{"compound": "HfPdZn2", "space_group": "P4/mmm", "method": "SevenNet-0 (machine-learned potential)", "volume [Å³/atom]": 16.4}
{"compound": "L12 CrPt3", "space_group": "Pm-3m", "system": "-0.75% biaxial strain in the (001) plane", "method": "BEEF-vdW", "remark": "doubtful", "mean Fermi velocity [10⁵ m/s]": 2.762}
{"compound": "Mo2P3", "space_group": "P-6m2", "method": "HSE12s", "density of states within about 0.2 eV of the Fermi level [states/eV per atom]": 0.164}
{"compound": "BaSr3SiGe3", "space_group": "Pmm2", "method": "r²SCAN+SOC", "volume [Å³/atom]": 29.6}
{"compound": "InAl4PSb4", "space_group": "R3m", "method": "HSE06", "theoretical band gap [eV]": 0.34}
{"compound": "HfAuCd2", "space_group": "F-43m", "method": "LDA (VWN)", "density of states within about 0.2 eV of the Fermi level [states/eV per atom]": 0.391, "mean Fermi velocity [10⁵ m/s]": 6.365}
{"compound": "Na2InGaH4", "space_group": "Amm2", "system": "+0.8% uniaxial deformation along [001]", "method": "LAK", "theoretical band gap [eV]": 1.18}
{"compound": "MnTe", "space_group": "F-43m", "method": "TPSS", "remark": "not the ground state", "net magnetic moment [μB/atom]": 2.50}
{"compound": "ScPtPd2", "space_group": "P4/mmm", "method": "PBEsol", "elastic constant C13 [GPa]": 150.3, "elastic constant C33 [GPa]": 261.4, "elastic constant C44 [GPa]": 109.9, "Poisson's ratio (Hill average)": 0.307, "longitudinal speed of sound in a polycrystal [km/s]": 4.932, "transverse speed of sound in a polycrystal [km/s]": 2.602}
{"compound": "SnGe", "space_group": "P63mc", "system": "-0.5% uniaxial strain along [0001]", "method": "HSE06", "theoretical band gap [eV]": 0.00}
{"compound": "Pb4GeTe5", "space_group": "I4/mmm", "method": "HSE06", "formation energy [eV/atom]": -0.35}
{"compound": "Mg3ZnO4", "space_group": "P4/mmm", "method": "SevenNet-l3i5 (machine-learned potential)", "volume [Å³/atom]": 9.8}
{"compound": "GaAl2As2Sb", "space_group": "P3m1", "method": "HSE06", "theoretical smallest direct gap [eV]": 0.651, "hole mass (harmonic mean over directions) [m_e]": 0.207, "shear modulus (Hill average) [GPa]": 39.85, "Young's modulus (Hill average) [GPa]": 99.45, "elastic constant C11 [GPa]": 123.9, "elastic constant C12 [GPa]": 38.05}
{"compound": "Ru3Al5", "space_group": "I4mm", "method": "PET-OMAD-S (machine-learned potential)", "shear modulus (Hill average) [GPa]": 76.50, "Young's modulus (Hill average) [GPa]": 196.5, "Poisson's ratio (Hill average)": 0.284, "longitudinal speed of sound in a polycrystal [km/s]": 6.249, "transverse speed of sound in a polycrystal [km/s]": 3.430, "elastic Debye temperature [K]": 472.5}
{"compound": "LiI", "space_group": "P-3m1", "system": "-0.5% uniaxial deformation along [1-100]", "method": "DD-r²SCANH", "theoretical smallest direct gap [eV]": 6.696, "observed": "unstrained LiI (Fm-3m): band gap = 5.9 eV"}
{"compound": "Ta2Ti2CN3", "space_group": "P3m1", "system": "constrained to the Ta2W2CN3 lattice", "method": "r2SCAN", "mean distance to the nearest neighbour [Å]": 2.188, "mean distance from the Ti site to its 6 nearest neighbours [Å]": 2.198}
{"compound": "PbZnSSe", "space_group": "P63mc", "method": "PET-MAD-S 1.6 (machine-learned potential)", "volume [Å³/atom]": 28.3}
{"compound": "Sr3Ca2Bi2O2", "space_group": "P-4m2", "method": "mBEEF", "volume [Å³/atom]": 27.6}
{"compound": "CrMn2Si", "space_group": "Fm-3m", "method": "RPA@r²SCAN", "formation energy [eV/atom]": -0.27}
{"compound": "NiSi", "space_group": "P4/nmm", "system": "constrained to the PdSi lattice", "method": "PBEsol", "theoretical band gap [eV]": 0.00, "observed": "unstrained NiSi (Pnma): band gap = 0 eV (metallic, no gap)"}
{"compound": "Nb4C3", "space_group": "R3m", "method": "HSE06", "theoretical band gap [eV]": 0.00}
{"compound": "Ta3MoO6", "space_group": "R3", "method": "PET-OMat-S (machine-learned potential)", "remark": "doubtful: the cell is unstable against strain in DFT", "shear modulus (Hill average) [GPa]": 33.05, "Young's modulus (Hill average) [GPa]": 94.44, "elastic constant C11 [GPa]": 230.1, "elastic constant C12 [GPa]": 219.6, "elastic constant C13 [GPa]": 192.7, "elastic constant C33 [GPa]": 329.8}
{"compound": "β′-MoO3", "system": "(001)-plane biaxial strain: -1%", "method": "DD-r²SCANH", "theoretical smallest direct gap [eV]": 3.020, "observed": "MoO3 (orthorhombic alpha-MoO3, Pnma): smallest direct gap = 3.2 eV (nanostructure, diffuse reflectance spectroscopy)"}
{"compound": "Ca6Al2N", "space_group": "C2/m", "method": "HSE06", "remark": "doubtful: it includes the strain energy of another functional's geometry", "formation energy [eV/atom]": -0.33}
{"compound": "Fe5Ge", "space_group": "P-3m1", "method": "PBEsol", "density of states within about 0.2 eV of the Fermi level [states/eV per atom]": 0.815, "spin polarisation near the Fermi level [%]": -22.59, "shear modulus (Hill average) [GPa]": 77.92, "Young's modulus (Hill average) [GPa]": 207.8, "elastic constant C11 [GPa]": 367.4, "elastic constant C12 [GPa]": 145.2}
{"compound": "Zn5STe4", "space_group": "I-4", "method": "r2SCAN", "static dielectric constant": 10.4}
{"compound": "Tl2PBi", "space_group": "I-42d", "method": "PET-OMAD-S (machine-learned potential)", "lowest optical phonon at the zone centre (negative if imaginary) [cm⁻¹]": 17.59}
{"compound": "Hf2AuB2", "space_group": "Cmmm", "method": "LDA", "remark": "doubtful: it includes the strain energy of another functional's geometry", "formation energy [eV/atom]": -0.80}
{"compound": "TaF4", "space_group": "I4/mmm", "method": "r²SCAN+D3(BJ)", "volume [Å³/atom]": 13.0}
{"compound": "Hf2Zr4Ga3N3", "space_group": "P1", "method": "r2SCAN", "volume [Å³/atom]": 15.9}
{"compound": "NaZn2AlO4", "space_group": "I-42m", "method": "LDA", "volume [Å³/atom]": 11.3}
{"compound": "ZrTi2RuN4", "space_group": "R3m", "method": "HSE06", "density of states within about 0.2 eV of the Fermi level [states/eV per atom]": 0.181}